Simulation summary

When CGe5HfSi5 (Cm) is calculated with DFT (PBEsol), the volume is 20.2 Å³/atom.

We ran rev-vdW-DF2 on WMo3Te8 (P-6m2) and found that its volume is 25.4 Å³/atom.

Measurements on Ni3Se2 (R32) find a volume of 15.22 Å³/atom (diffraction). When rhombohedral nickel subselenide (R32) is calculated with DFT (PBEsol), the volume is 14.5 Å³/atom.

When ordered Zr0.125Ti0.875Si (Amm2) (under biaxial strain of -1.6% in the (100) plane) is calculated with PET-OMAD-S (machine-learned potential), the volume is 14.5 Å³/atom.

As measured, Ti3Ga (P63/mmc) has a volume of 16.54 Å³/atom (diffraction). We ran DFT (PBEsol) on Ti3Ga (Fm-3m) and found that its volume is 15.8 Å³/atom.

When Ba2O9SrTi3 (Cmmm) (at p = 20 GPa) is calculated with PET-MAD-S 1.6 (machine-learned potential), the volume is 11.3 Å³/atom.

When GeSi2N4 (Pm) (-1.2% biaxial strain in the (001) plane) is calculated with GFN1-xTB (tight binding), the volume is 11.6 Å³/atom.

When ordered PbHf0.5Ti0.5O3 (P4/mmm) (at p = 8 GPa) is calculated with DFT (PBE), the volume is 13.0 Å³/atom.